Au2MnSn (Fm-3m) | DFT (PBE) | volume: 19.0 Å³/atom
LiFe2SbO6 (No. 34) | r²SCAN+U | volume: 10.6 Å³/atom
MnIr2Al4 (No. 166) | r2SCAN meta-GGA | volume: 14.9 Å³/atom
Ba3Fe3O7 (P4/mmm) | r²SCAN+U | volume: 16.1 Å³/atom
FeSe (No. 119) | r²SCAN+rVV10 | volume: 22.0 Å³/atom; vs observed: FeSe (P4/nmm): volume 19.65 Å³/atom (293 K, diffraction)
Li2CaThSe4 (Pm) | rev-vdW-DF2 | volume: 26.5 Å³/atom
Cs2BiTaO6 (No. 225) | HSE06 hybrid DFT | volume: 14.6 Å³/atom
Fe3CrO6 (Pc) | r²SCAN+U | volume: 10.0 Å³/atom
Fe3CoP2 (No. 11) | r2SCAN meta-GGA | volume: 10.9 Å³/atom
orthorhombic MoO3 | r²SCAN+U | volume: 13.0 Å³/atom; vs observed: volume 12.69 Å³/atom (diffraction)
Fe2O(AsO4) (No. 141) | r²SCANh | volume: 12.0 Å³/atom
Si3(PO4)N3 (No. 160) | r2SCAN meta-GGA | volume: 9.5 Å³/atom
Cs2Al2SiAs4 (No. 72) | r²SCAN+rVV10 | volume: 28.1 Å³/atom
MgPdSi (No. 62) | r2SCAN meta-GGA | volume: 16.1 Å³/atom
T′-Eu2CuO4 | r2SCAN meta-GGA | volume: 12.9 Å³/atom
Ni3InGaSe2 (R-3m) | r2SCAN meta-GGA | volume: 16.1 Å³/atom